When rhombohedral Zn₂SnGeO₆ (R3, No. 146) is calculated with DFT (PBE), the single-crystal elastic constant C33 is 262.6 GPa and the single-crystal elastic constant C44 is 74.02 GPa. We ran DFT (PBEsol) on tetragonal TeSe (P4/mmm, No. 123) and found that its lattice parameter along the a axis is 4.092 angstrom, its c-axis lattice parameter is 3.170 angstrom, its calculated density is 6.463 g cm⁻³ and its avg. NN distance rNN is 2.893 angstrom. When rock-salt CeTe is calculated with DFT (PBE), the near-Fermi-level density of states (DOS, window half-width ≈ 0.2 eV) is 3.872 states/eV per atom, the ⟨vF⟩ is 1.033 10⁵ m/s, the spin polarization around the Fermi energy is 76.21 % and the max. atomic spin moment ms is 0.830 μB. Experimentally, it has an ordered moment of 0.3 μB (for Ce, at a low temperature). When Ba2CaMoO6 (Fm-3m) (at 3 GPa) is calculated with DFT (PBEsol), the calculated lowest direct bandgap is 2.222 eV. When InGaAl2O6 (R3) is calculated with DFT-LDA, the me* is 0.30 m0. When MgCu2-type CaAl₂ is calculated with DFT-LDA, the heat of formation is -0.37 eV atom⁻¹. Experimentally, it has a formation enthalpy of -100 kJ/mol. We ran HSE06@PBE on ZrO2 (P42/nmc) and found that its calculated energy band gap is 6.08 eV. As measured, it has a band gap of 5.8 eV (tetragonal). When PbGe5Si10 (P1) is calculated with PET-MAD-S 1.6 (machine-learned potential), the average volume per atom is 22.0 Å³/atom. We ran DFT (PBEsol) on tetragonal AlZrCN (P4/mmm, No. 123) ((001) in-plane biaxial strain of +0.75%) and found that its lowest ω_opt(Γ) (< 0 if imaginary) is 124.3 cm^-1. We ran PBE+D3(BJ) on hexagonal MoWS₄ (P6̄m2, No. 187) ((0001) in-plane biaxial strain of +2%) and found that its lattice parameter along the a axis is 3.214 angstrom, its c-axis lattice parameter is 12.02 angstrom, its calculated density is 6.300 g cm⁻³, its avg. NN distance rNN is 2.417 angstrom, its minimum first-shell distance around W is 2.420 angstrom and its d_max from W to its first coordination shell is 2.420 angstrom. When trigonal TlFeSe₂O₈ (P321, No. 150) is calculated with PBE+U, the net spin moment is 0.42 μB per atom. When tetragonal LiBiTi₂O₆ (P4/mmm, No. 123) is calculated with DFT (PBE), the calculated density is 5.760 g cm⁻³, the avg. NN distance rNN is 2.088 angstrom, the lattice parameter along the a axis is 3.874 angstrom, the c-axis lattice parameter is 7.831 angstrom and the mean distance d_avg of the 6 nearest atoms from the Ti site is 1.950 angstrom. When monoclinic W₄S₅Se₃ (Pm, No. 6) ((001) in-plane biaxial strain of +2%) is calculated with SCAN, the hole effective mass (harmonic mean over directions) is 0.674 m0. We ran DFT (PBE) on cubic Ag₂LiScF₆ (Fm3̄m, No. 225) (pressure: 6 GPa) and found that its Hill-averaged shear modulus GH is 29.12 GPa, its Young's modulus (Voigt–Reuss–Hill average) is 78.59 GPa, its single-crystal elastic constant C11 is 135.7 GPa, its single-crystal elastic constant C12 is 62.72 GPa and its single-crystal elastic constant C44 is 25.03 GPa. We ran CHGNet 0.3.0 (machine-learned potential) on diamond-cubic Ge (Fd3̄m, No. 227) (pressure: 3 GPa) and found that its average volume per atom is 23.0 Å³/atom. As measured, Ge (Fd-3m) at ambient pressure has a volume of 22.63 Å³/atom (diffraction). We ran DFT (PBE) on monoclinic SiO₂ (C2, No. 5) ((001) in-plane biaxial strain of +1%) and found that its average volume per atom is 17.7 Å³/atom. When unstrained SiO2 (P3121) is measured, the volume is 12.56 Å³/atom (diffraction).